First-principles data

compound, symmetry, system, functional, result, observed
Ag2GeHgTe4, "I-4, No. 82", under biaxial strain of +0.75% in the (001) plane, r²SCAN+D3(BJ)+SOC, E_strained − E_unstrained 0.393 meV/atom; mean in-plane stress σ_∥ (positive = tensile) 0.268 GPa, -
CoSn2, "Fm-3m, No. 225", under biaxial strain of +1% in the (001) plane, r²SCAN+rVV10+SOC, V/N 19 Å³ per atom, unstrained CoSn2 (I4/mcm): volume = 18.42 Å³/atom (diffraction)